Calculated properties

Calculations on a neutral vacant Si site (10-fold site) in rhombohedral CoTiGe2Si2 (space group R3m) (24 atoms per supercell) with RPBE yield a DOS near EF (about ±0.4 eV) of 0.450 states/eV per atom.
Calculations on the (010) surface of CoNi3Si2 (space group P21/m) (5.5 Å film) with GGA-PBEsol yield a calculated VBM–CBM gap of 0.00 eV.
With MACE-MPA-0 (machine-learned potential), we obtain for a neutral vacant S site (next to 2 Mo and 1 Re) in a sheet of ReMoS4 (relative to the pure elements, supercell of 36 atoms) an E_f of 2.52 eV.
With optB88-vdW, we obtain for BiInS3 (space group P21/m) (remark: doubtful: it includes the strain energy of another functional's geometry) a formation energy from the elements of -0.59 eV per atom.
With LDA, we obtain for a sheet of SnPt2S2Te2Se2 an ionisation energy of 5.75 eV.
Calculations on a substitutional Sn impurity at the Si site in cubic Ni3CoSi8 (space group Pm-3m) (on 1 of 16 sublattice sites) with revPBE (remark: doubtful: it includes the strain energy of another functional's geometry) yield an energy of substitution of 1.54 eV.
Calculations on trigonal Se (space group P3_221) with PBE+D3(BJ) yield a cell volume per atom of 24.2 Å3/atom. When it is measured, the volume is 27.10 Å³/atom (diffraction).
Calculations on a (100) slab of monoclinic Al2Ga2P3Cl3 (space group C2) (film thickness 20.5 Å) with GGA-PBEsol yield an E_vac − E_CBM of 4.43 eV.
With GGA-PBE, we obtain for a (11-20) slab of hexagonal La2SSe2 (space group P-6m2) (film thickness 7.0 Å) an ionisation energy of 3.53 eV.
With PBEsol+D3(BJ), we obtain for a (111) slab of vacancy-ordered double perovskite SnCs2Cl6 (film thickness 18.6 Å) (remark: doubtful: it includes the strain energy of another functional's geometry) a surface formation energy of 0.18 J/m2.
Calculations on a (110) slab of triclinic ordered Sb2Se1.5Te1.5 (space group P-1) (film thickness 7.0 Å) with GGA-PBE yield an ionisation energy of 4.87 eV.
Calculations on ThCr2Si2-type Rh2BaAs2 (space group I4/mmm) with PET-MAD-S 1.6 (machine-learned potential) yield a cell volume per atom of 21.5 Å3/atom.
With GGA-PBEsol, we obtain for a (10-10) slab of 6H-ZnS (film thickness 4.4 Å) a calculated VBM–CBM gap of 0.75 eV. In the lab, bulk ZnS (6H, P63mc) shows a band gap of 3.84 eV.
Calculations on a neutral Cu interstitial in monoclinic GeSiN2O (space group Cm) (30 atoms per supercell) with GGA-PBE yield a calculated largest Eg near the Fermi energy of 1.468 eV and a calculated occupied-unoccupied gap of 0.000 eV.
With GGA-PBEsol, we obtain for a (010) slab of FeB-type HfSi (film thickness 5.6 Å) a DOS near EF (about ±0.2 eV) of 0.392 states/eV per atom.
With r²SCAN, we obtain for a substitutional Ga impurity at the Si site (10-fold site) in rhombohedral CuPdSi2Ge2 (space group R3m) (on 1 of 8 sublattice sites) a DOS near EF (about ±0.4 eV) of 0.297 states/eV per atom.